Calculated properties

crystal, method, K0 [GPa], measured
zircon-type YCrO4, DFT (LDA), 150, "bulk modulus 136 GPa (zircon, powder, 300 K, high-pressure XRD)"